r2SCAN+D3(BJ) run on BiSb2Te4 (space group R-3m, no. 166), two-dimensional structure, 2L (remark: doubtful: differences from other cells or methods may come from unequal k-meshes, smearings or other settings) finished: cleavage energy = 0.38 J/m2
DFT (r2SCAN) run on Al2In2NP3 (space group Cm, no. 8) finished: lattice constant a = 6.674 Å, lattice constant b = 3.857 Å, lattice constant c = 12.70 Å, density = 3.968 g/cm³, mean distance to the nearest neighbour = 2.305 Å, mean distance from In to its nearest neighbour = 2.237 Å
DFT (r2SCAN) run on Rb2MgCl2I2 (space group I4/mmm), S substituting for I, 1 in 10 (remark: doubtful) finished: largest spin moment on one atom = 0.660 μB
hybrid DFT (HSE06) run on A-type Y2O3 (space group P-3m1), Se substituting for O (6-fold site), 1 in 27 finished: lattice constant a = 3.666 Å, lattice constant c = 5.989 Å, mean distance from the doped site to its 6 nearest neighbours = 2.748 Å, change in volume per atom = 3.651 %
DFT (LDA) run on CdMgSSe (space group Cm, no. 8) finished: mean electron effective mass = 0.14 m_e
RS-DDH run on ZnCdSSe (space group Pmm2, no. 25) finished: computed widest gap near the Fermi level = 2.179 eV, computed gap between filled and empty levels = 2.179 eV; vs experiment: Cd0.5Zn0.5S0.5Se0.5 (wurtzite, P63mc): band gap = 2.43 eV (film, 300 K, optical transmission)
SG4 run on Zn5Mg3Se4Te4 (space group Pm, no. 6), neutral missing Te atom (site 2 of 4), 32-atom simulation cell, with respect to the elemental phases (remark: doubtful: it includes the strain energy of another functional's geometry) finished: formation energy = 3.10 eV
BLYP run on Ga2Ca2Sr (space group P4/mbm, no. 127), (101) face, film 7.7 angstroms in thickness (remark: doubtful: it includes the strain energy of another functional's geometry) finished: surface energy = 0.54 J/m2
HISS run on MgF2, thin film exposing the (110) face, ~10 Å thick, outermost F replaced by H finished: computed smallest direct gap = 6.845 eV
DFT (LDA) run on Cd4SSe3 (space group C2/m, no. 12), (010) face, film 9.8 angstroms in thickness finished: density of states within about 0.2 eV of the Fermi level = 0.272 states/eV per atom
DFT (PBEsol) run on CrCsSe2 (space group R-3m, no. 166), (11-20) face, film 9.6 angstroms in thickness finished: computed band gap = 0.21 eV
DFT (PBEsol) run on ZrGe (space group Pnma) finished: formation energy = -0.91 eV/atom
hybrid DFT (HSE06) run on Zn2NbHf (space group P4/mmm, no. 123), Ta substitutional on Hf, 1 out of 8 finished: density of states within about 0.4 eV of the Fermi level = 0.418 states/eV per atom
DFT (PBEsol) run on SrAsH (space group P21/m, no. 11), Si substitutional on As, 1 out of 16 finished: substitution energy = 2.02 eV
vdW-DF-cx run on CaSr3Ba3 (space group P63/m, no. 176), (0001) face, film 13.7 angstroms in thickness finished: computed band gap = 0.00 eV
DFT (r2SCAN) run on Ru2LaSb2 (space group I4/mmm, no. 139), (101) face, film 8.2 angstroms in thickness finished: surface energy = 1.27 J/m2
hybrid DFT (HSE06) run on PdHfSi (space group P21/m, no. 11) finished: density of states within about 0.4 eV of the Fermi level = 0.202 states/eV per atom
DFT (r2SCAN) run on CuAg5 (space group P4/mmm, no. 123), neutral interstitial Ag, 24-atom simulation cell finished: density of states within about 0.4 eV of the Fermi level = 0.248 states/eV per atom
hybrid DFT (HSE06) run on CrMoNb2N4 (space group Pm, no. 6), neutral missing N atom (next to 3 Cr and 3 Nb), 32-atom simulation cell finished: net spin moment of the cell = 0.034 μB, largest spin moment on one atom = 2.896 μB
DFT (r2SCAN) run on ReCrSc2CSi2 (space group P1, no. 1) finished: density of states within about 0.4 eV of the Fermi level = 0.530 states/eV per atom
hybrid DFT (HSE06) run on Al2Cr3TaC2 (space group P3m1, no. 156), neutral O interstitial, 32-atom simulation cell, with respect to the elemental phases (remark: doubtful: it includes the strain energy of another functional's geometry) finished: formation energy = -2.03 eV
DFT (r2SCAN) run on Pt2AuGa2 (space group P4/mbm), (100) surface, 3.7 Å film (remark: doubtful) finished: work function = 4.83 eV
r2SCAN0 run on SnCaP2O8 (space group C2/m, no. 12) finished: onset of strong absorption (10 per μm) = 8.025 eV, reflectance at 589 nm = 5.249 %, refractive index at 589 nm = 1.594, extinction coefficient at 589 nm = 0.000, refractive index at 193 nm = 1.728, extinction coefficient at 193 nm = 0.000
DFT (r2SCAN) run on Ta4GaGeC2 (space group P-6m2) finished: lattice constant a = 3.187 Å, lattice constant c = 12.89 Å, density = 13.04 g/cm³, mean distance to the nearest neighbour = 2.327 Å, shortest distance between two atoms = 2.185 Å
hybrid DFT (HSE06) run on BaCo2Ga3 (space group Cmcm), neutral Ga-on-Co antisite, 24-atom cell finished: density of states within about 0.4 eV of the Fermi level = 0.422 states/eV per atom
r2SCAN+rVV10 run on CrCuGeS4 (space group C2/m, no. 12), neutral missing Ge atom, 28-atom simulation cell (remark: doubtful: the moment doesn't fit the electron count, so bands are partly filled on this k-mesh) finished: net spin moment of the cell = 0.672 μB, largest spin moment on one atom = 2.548 μB
r2SCAN+rVV10 run on Ge3Te4 (space group R-3m, no. 166), two-dimensional structure, 2L finished: mean distance to the nearest neighbour = 2.812 Å, height between the outermost atoms = 24.48 Å, mean spacing of the layers = 13.87 Å
DFT (PBEsol) run on In5Sn (space group R32), (10-10) surface, 9.9 Å film finished: surface energy = 0.41 J/m2
mTASK run on SnPbMgSe3 (space group P3m1, no. 156) finished: computed band gap = 1.02 eV
DFT (PBEsol) run on Ca2AgCu4As3 (space group P-4m2), neutral As vacancy (4-fold site), 30-atom cell, from the pure elements finished: formation energy = 2.32 eV
MACE-MPA-0 (machine-learned potential) run on InMnV6 (space group Pm-3, no. 200), neutral missing Mn atom, 32-atom simulation cell, with respect to the elemental phases finished: formation energy = 3.19 eV
DFT (r2SCAN) run on Al2GaAsSb2 (space group Cm, no. 8), (010) face, film 6.4 angstroms in thickness finished: surface energy = 0.70 J/m2